First-principles data

Compound, Symmetry, System, Functional, Volume [Å³/atom], lab value
Pd2N2F3, C2/m, -, r²SCAN+rVV10, 15, -
Hf4FeIr3, I4/mmm, -, DFT-r2SCAN, 17, -
CaTa2O6, Pnma, -, DFT-r2SCAN, 12, volume = 12.41 Å³/atom (diffraction)
MgSi0.875Ge0.125P2, I-42d, random solid solution, DFT-r2SCAN, 21, -
BaZr0.5Nb0.5O3, Pm-3m, random solid solution, DFT-r2SCAN, 14, -
Mn2.5V2.5SiB2, I4/mcm, random alloy, DFT-r2SCAN, 11, -
stibnite Sb2S3, Pnma, -, r²SCAN+rVV10, 25, "volume = 24.38 Å³/atom (293 K, diffraction)"
C6H8BaN6O8, P-1, -, r²SCAN+rVV10, 10, -
MnVTa, Cmcm, -, DFT-r2SCAN, 14, -
ZnCdTe2, Cm, -, r²SCAN+rVV10, 31, -
hexagonal La(OH)3, P63/m, -, DFT-r2SCAN, 10, -
Sn2(SO4)3, P-1, -, r²SCAN+rVV10, 13, -
Ga0.733Ru0.267P, F-43m, random solid solution, DFT-r2SCAN, 20, -
Sr4Hf1.143Ti1.857O10, I4/mmm, random solid solution, DFT-r2SCAN, 13, -
CaCuAuSi2, I4/mmm, random alloy, DFT-r2SCAN, 17, -
spinel Sc2MgS4, -, -, DFT-r2SCAN, 22, volume = 21.43 Å³/atom (diffraction)
rhombohedral LaGaO3, R-3c, -, DFT-r2SCAN, 12, volume = 11.91 Å³/atom (diffraction)
W0.75V0.25, Im-3m, random solid solution, DFT-r2SCAN, 15, -
AgGa0.9In0.1O2, R-3m, random solid solution, DFT-r2SCAN, 12, -
Ti0.476Hf0.524Te2, P-3m1, random solid solution, r²SCAN+rVV10, 29, -
FePd0.25Ni0.75, P4/mmm, random solid solution, DFT-r2SCAN, 12, -
Pt0.75Ni0.25Te2, P-3m1, random solid solution, r²SCAN+rVV10, 24, -
Lu0.5Sc0.5Ag4, I4/m, random alloy, DFT-r2SCAN, 18, -
Al2SrO4, P6_3, -, DFT-r2SCAN, 14, volume = 13.96 Å³/atom (diffraction)